First-principles data

Task: estimate the SevenNet-l3i5 (machine-learned potential) result for trigonal Al6AsP5 (space group P31m).
Answer: volume per atom 21 Å³ per atom

Task: estimate the PBE result for hexagonal ordered MgSe0.5Te0.5 (space group P-6m2).
Answer: volume per atom 24 Å³ per atom

Task: estimate the MEAM (force field) result for Co3Ni2 (space group C2/m).
Answer: volume per atom 11 Å³ per atom

Task: estimate the rev-vdW-DF2 result for rhombohedral GeBiSbSe4 (space group R3m).
Answer: volume per atom 27 Å³ per atom

Task: estimate the PET-OMAD-S+D3(BJ) (machine-learned potential) result for Cs2AgSbCl6 double perovskite (space group Fm-3m).
Answer: volume per atom 28 Å³ per atom
Measurements on it find a volume of 30.32 Å³/atom (213 K, diffraction).

Task: estimate the MACE-MPA-0 (machine-learned potential) result for tetragonal ordered InAs0.5P0.25Sb0.25 (space group I-4).
Answer: volume per atom 30 Å³ per atom

Task: estimate the r2SCAN result for monoclinic aluminum indium gallium antimonide (Al2InGa3Sb6) (space group Cm).
Answer: volume per atom 30 Å³ per atom

Q: What does MACE-MPA-0 (machine-learned potential) give for monoclinic Ta3AsP2 (space group Cm)?
A: The volume per atom is 16 Å³ per atom.

Task: estimate the PBEsol result for orthorhombic SrMgHfTiO6 (space group Pmmm).
Answer: volume per atom 12 Å³ per atom

Task: estimate the optB88-vdW result for tetragonal ordered Si0.75Ge0.25 (space group P-4m2).
Answer: volume per atom 21 Å³ per atom

Q: What does r2SCAN give for InN (indium nitride)?
A: The volume per atom is 16 Å³ per atom.
Experiment gives it a volume of 15.39 Å³/atom (diffraction).

Q: What does PET-MAD-S 1.6+D3(BJ) (machine-learned potential) give for orthorhombic scandium vanadium silicide (ScVSi2) (space group Pmn21)?
A: The volume per atom is 15 Å³ per atom.

Q: What does r2SCAN give for cubic perovskite barium titanate?
A: The volume per atom is 13 Å³ per atom.
When BaTiO3 (Pm-3m) is measured, the volume is 12.89 Å³/atom (diffraction).

Task: estimate the EAM (force field) result for monoclinic intermetallic Ta2W2Mo (space group Cm).
Answer: volume per atom 17 Å³ per atom

Q: What does PBE+D2 give for orthorhombic Li3NbTe2S2 (space group Cmm2)?
A: The volume per atom is 29 Å³ per atom.

Task: estimate the SevenNet-0 (machine-learned potential) result for trigonal scandium indium gallium oxide (ScInGa2O6) (space group P-3m1).
Answer: volume per atom 12 Å³ per atom